PBEsol run on NiAs-type CrSb (space group P63/mmc), +3.6% biaxial strain in the (10-10) plane finished: volume = 20 Å³ per atom [observed: unstrained CrSb (P63/mmc): volume 19.88 Å³/atom (diffraction)]
PBE run on GeBi₂Te₄, nanosheet, isotropic in-plane strain of +3% (remark: without LO-TO splitting) finished: top optical phonon = 137 cm⁻¹
SevenNet-l3i5 (machine-learned potential) run on Zr10AlIn6Sn (space group P-31m) finished: elastic constant C44 = 16.57 GPa, Poisson's ratio (Hill average) = 0.372, longitudinal speed of sound in a polycrystal = 4.284 km/s, transverse speed of sound in a polycrystal = 1.935 km/s, elastic Debye temperature = 230.6 K
rev-vdW-DF2 run on RhCo (space group P-6m2), +3% biaxial strain in the (0001) plane finished: density of states within about 0.2 eV of the Fermi level = 1.279 states/eV per atom, mean Fermi velocity = 3.184 10⁵ m/s, spin polarisation near the Fermi level = -5.74 %, largest spin moment on one atom = 1.900 μB, energy relative to the unstrained cell = 29.88 meV/atom, mean in-plane stress, positive in tension = 11.87 GPa
PBE+D3(BJ) run on SbVP2Cl2 (space group P-6m2) (remark: doubtful) finished: largest spin moment on one atom = 0.184 μB
WC run on LaNbO₄ (lanthanum niobate) (space group P4̄m2) finished: volume = 12 Å³ per atom [observed: LaNbO4 (C2/c): volume 13.85 Å³/atom (diffraction)]
PBEsol run on marcasite-type ruthenium diphosphide (space group Pnnm) (remark: doubtful) finished: hole mass (harmonic mean over directions) = 0.257 m_e
PBEsol run on Pd₂LiAg₃H₄ (space group Amm2) finished: energy of formation = -0.1 eV per atom
LDA run on Ge₄SSeTe₂ (space group C2/m), pressurized to 2 GPa finished: longest distance from Se to its first shell of neighbours = 2.749 Å, change in volume = -2.840 %
PBE run on SrPbCl₄ (space group R3̄m) finished: energy of formation = -1.9 eV per atom
PBE run on VMoC (space group P3m1), +1% equibiaxial strain in (112̄0) finished: density of states within about 0.2 eV of the Fermi level = 0.507 states/eV per atom, mean Fermi velocity = 4.449 10⁵ m/s, energy relative to the unstrained cell = 3.812 meV/atom, mean in-plane stress, positive in tension = 5.197 GPa
AM05 run on Hf3Co3GeSi2 (space group P-6), on the lattice of Ti3Co3GeSi2 finished: theoretical band gap = 0.0 eV
PBE run on MgNiFe4O8 (space group R3m), at 3 GPa finished: change in volume = -1.833 %
PBE run on HfSiO₄ (hafnium orthosilicate) (space group Cmmm), pressurized to 5 GPa finished: theoretical band gap = 2.0 eV [observed: HfSiO4 (amorphous) at ambient pressure: band gap 6.0 eV]
PBE run on SrCaZrTiO₆ (space group P4₂/m) finished: energy relative to the I-4 order = 5.543 meV/atom
PET-MAD-S 1.6 (machine-learned potential) run on simple cubic germanium finished: shear modulus (Hill average) = 37.66 GPa, Young's modulus (Hill average) = 96.10 GPa, elastic constant C11 = 164.0 GPa, elastic constant C12 = 25.18 GPa, elastic constant C44 = 24.39 GPa [observed: Ge (Fd-3m): shear modulus 54.8 GPa, Young's modulus 130 GPa]
RPBE run on Li₂CuBi (space group Fm3̄m) finished: density of states within about 0.2 eV of the Fermi level = 0.364 states/eV per atom, mean Fermi velocity = 6.733 10⁵ m/s
PBEsol run on ZrCuHg₂ (space group F4̄3m) finished: density of states within about 0.2 eV of the Fermi level = 0.402 states/eV per atom, mean Fermi velocity = 5.839 10⁵ m/s
PET-MAD-S 1.6 (machine-learned potential) run on In2Al3P4As (space group R3m) finished: elastic constant C44 = 32.85 GPa, Poisson's ratio (Hill average) = 0.275, Vickers hardness (empirical estimate) = 5.643 GPa, longitudinal speed of sound in a polycrystal = 5.723 km/s, transverse speed of sound in a polycrystal = 3.189 km/s, elastic Debye temperature = 371.6 K
PBEsol run on Ba3HfZr2O9 (space group Cmmm), +3.6% shear strain between [100] and [001] finished: mean distance to the nearest neighbour = 2.252 Å, shortest distance from Hf to its first shell of neighbours = 2.080 Å, longest distance from Hf to its first shell of neighbours = 2.089 Å
WC run on Li₂Ta₂P₃Cl₃ (space group Amm2) finished: density of states within about 0.2 eV of the Fermi level = 0.384 states/eV per atom
MACE-MPA-0 (machine-learned potential) run on BaPbZr₂O₆ (space group I4mm) finished: volume = 15 Å³ per atom
PET-OMat-S (machine-learned potential) run on Li₂FeCuO₄ (space group I4̄m2) finished: volume = 9 Å³ per atom
SevenNet-l3i5 (machine-learned potential) run on LiAg2 (space group P2/m), +1% uniaxial strain along [010] finished: lowest optical phonon at the zone centre (negative if imaginary) = 50.32 cm⁻¹